We ran r²SCAN+D3(BJ) on FeOCl-type zirconium nitride bromide and found that its lattice constant a is 3.611 Å, its lattice constant b is 4.104 Å, its lattice constant c is 8.700 Å, its density is 4.769 g/cm³, its mean distance to the nearest neighbour is 2.346 Å and its mean spacing of the layers is 8.700 Å. In the lab, ZrNBr (Pmmn) shows a = 3.581, b = 4.116, c = 8.701 Å (diffraction, on the paper's own axes).
We ran rVV10 on a neutral W vacancy in WMoTe4 (P-6m2) (24-atom cell) and found that its mean outward shift of the defect site's first shell of neighbours is -0.062 Å and its largest shift of a host atom is 0.289 Å.